Calculated properties

In experiments on CuGaTe2 (I-42d), the thermal conductivity is 0.064 W/(cm K) (chalcopyrite) and the thermal conductivity is 8 W/(m K) (polycrystal, 295 K, laser flash with Dulong-Petit heat capacity). With r2SCAN+rVV10, we obtain for chalcopyrite CuGaTe2 a κ_L along a at 300 K (BTE, r2SCAN) of 13.12 W/(m·K), a lattice thermal conductivity along the b axis at 300 K (BTE, r2SCAN) of 13.12 W/(m·K), a lattice thermal conductivity along [001] at 300 K obtained by solving the BTE with r2SCAN force constants of 13.14 W/(m·K), a phonon mean-free-path at a normalised accumulated thermal conductivity of 0.5 at 300 K (Peierls–Boltzmann equation, r²SCAN) of 194.8 nm, an isotopically pure average lattice thermal conductivity at 300 K (r2SCAN, BTE) of 13.39 W/(m·K) and a four-phonon (4ph) share of scattering among the phonons responsible for heat transport at 300 K from the Peierls–Boltzmann equation in r2SCAN of 16.0 %.
Calculations on the (10-2) surface of RbCOF3 (P21/c, monoclinic) with r2SCAN+rVV10 yield a surface energy per unit area of 0.2 J m⁻².